DFT results

- ScLaBiFeO6 in R3, #146, +1.6% biaxial strain in the (0001) plane: SevenNet-l3i5+D3(BJ) (machine-learned potential) volume 13 A^3/atom
- SeICl in R-3, #148: DFT (PBEsol) volume 40 A^3/atom
- CdZn2O3 in Cm, #8, +3.6% biaxial strain in the (001) plane: DFT (PBEsol) volume 14 A^3/atom
- BaBiO3 in Pm-3m, #221: DFT (PBEsol) volume 17 A^3/atom; vs expt.: BaBiO3 (C2/m): volume 16.35 Å³/atom (diffraction)
- LiMnNbO4 in P4322: PET-OMat-S (machine-learned potential) (remark: not the ground state) volume 12 A^3/atom
- ScPb2NbO6 in Amm2, #38: MACE-MPA-0 (machine-learned potential) volume 15 A^3/atom
- CuS in P4_2/mmc, #131: PET-MAD-S 1.6 (machine-learned potential) volume 18 A^3/atom; vs expt.: CuS (P63/mmc): volume 16.96 Å³/atom (295 K, diffraction)
- WAs2O7 in P21/c: DFT-LDA volume 14 A^3/atom
- 19H-SiC, +3% uniaxial strain along [0001]: Tersoff (force field) volume 10 A^3/atom; vs expt.: unstrained SiC (P3m1): volume 10.34 Å³/atom (diffraction)
- W2TiMoO8 in Cm, #8: DFT (PBEsol) volume 11 A^3/atom
- IrCo2 in C2/c, #15, -1.5% biaxial strain in the (001) plane: DFT (PBE) volume 12 A^3/atom
- PbCdSSe in R3m, #160, -1% uniaxial strain along [0001]: DFT (PBEsol) volume 24 A^3/atom
- Mg3Al2O6 in R3m, +1.6% biaxial strain in the (0001) plane: DFT (PBEsol) volume 11 A^3/atom
- body-centered cubic Ag: DFT (PBE) volume 18 A^3/atom; vs expt.: Ag (Fm-3m): volume 16.87 Å³/atom (diffraction)
- GeSi2O6 in C2, #5: PET-OMAD-S (machine-learned potential) volume 13 A^3/atom
- ordered CuIn0.75Al0.25O2 in C2/m, #12, -1.5% biaxial strain in the (001) plane: SevenNet-l3i5 (machine-learned potential) volume 13 A^3/atom
- ordered InTe0.25Se0.375S0.375 in P3m1, #156, -0.8% uniaxial strain along [1-100]: PBE+D3(BJ) volume 30 A^3/atom
- MnSe2 in Pa-3, #205: DFT (PBEsol) volume 16 A^3/atom
- ordered Hf0.5Ti0.5S2 in I4_1/amd, #141: DFT (PBE) volume 22 A^3/atom
- Ti2MoAlC2 in P6_3mc, #186, at 7.5 GPa: RPBE volume 12 A^3/atom
- GaAl2B2As5 in Imm2, #44, -3% uniaxial strain along [100]: DFT (PBEsol) volume 18 A^3/atom
- cubic Laves phase HfZn2: PET-OMat-S (machine-learned potential) volume 17 A^3/atom; vs expt.: volume 16.34 Å³/atom (diffraction)
- ordered Hf0.25Zr0.5Ti0.25O2 in Pmm2, #25: DFT (PBEsol) volume 10 A^3/atom
- NbO2 in I4_1/amd, #141: DFT (PBEsol) volume 12 A^3/atom; vs expt.: NbO2 (I41/a): volume 11.59 Å³/atom (diffraction)
- SnSi5Ge6 in Pmm2, -1.5% uniaxial strain along [010]: SevenNet-0 (machine-learned potential) volume 23 A^3/atom
- ordered Mg0.375Zn0.625Te in Pm, #6: DFT (PBEsol) volume 30 A^3/atom
- Ta2VN3 in P3, #143: r2SCAN meta-GGA volume 11 A^3/atom
- Al3Ge2 in P4/mbm, #127: DFT (PBE) volume 18 A^3/atom
- HfTiO4 in Pmmm, -1% biaxial strain in the (001) plane: DFT (PBEsol) volume 11 A^3/atom
- In2AlP2As in P3m1, #156: DFT (PBEsol) volume 25 A^3/atom
- Ge2SiC in Cm, #8: PET-OMAD-S (machine-learned potential) volume 17 A^3/atom
- cubic K2AgSbCl6: PET-OMat-S (machine-learned potential) volume 31 A^3/atom